Q: What does BKS (force field) give for low cristobalite (SiO2) (+2.4% uniaxial strain along [100])?
A: The volume is 13.4 Å³ per atom.
In experiments on unstrained SiO2 (P41212), the volume is 14.27 Å³/atom (296 K, diffraction).